Computed values

1. CaMgWMoO8 (space group I-4): GGA-PBE calculated bandgap 3.16 eV
2. MgGeO3 (space group C2/m), (001) surface, 11.9 Å film: r²SCAN calculated bandgap 3.15 eV [experiment: bulk MgGeO3 (Pbca): optical gap = 5.68 eV (polycrystal, 295 K, diffuse reflectance)]
3. SnSb2Te4 (space group R-3m), sheet, 1 layer: vdW-DF2 calculated bandgap 0.78 eV
4. CoNiAl2(001) (space group Cmcm), 6.1 Å slab: GGA-PBE calculated bandgap 0.00 eV
5. Cd2SeTe(11-20) (space group R3m), 4.5 Å slab: DFT-LDA calculated bandgap 1.99 eV
6. Pb3Si5(11-20) (space group R3m), 10.7 Å slab: GGA-PBE calculated bandgap 0.00 eV
7. Cd2Zn3S4Te (space group R3m), (11-20) surface, 8.1 Å film: revPBE+D3 calculated bandgap 1.77 eV
8. α-GeSe (space group Pnma), sheet, 1 layer: optB88-vdW calculated bandgap 1.16 eV [experiment: GeSe (Pnma): band gap = 1.26 eV (nanostructure, 4 layers, diffuse reflectance)]
9. Bi2SbAsSeTe5 (space group Pm): HSE (remark: doubtful: the step to a band edge, which was taken from another method's bands, may not hold here) calculated bandgap 0.32 eV
10. Ni2TlS2, (101) film, ~7 Å thick, outermost S replaced by Se: HSE03 calculated bandgap 0.00 eV
11. NaInTe2 (space group I4/mcm): PBEsol+D3(BJ) calculated bandgap 0.65 eV
12. SiGe5 (space group P21): RPBE calculated bandgap 0.44 eV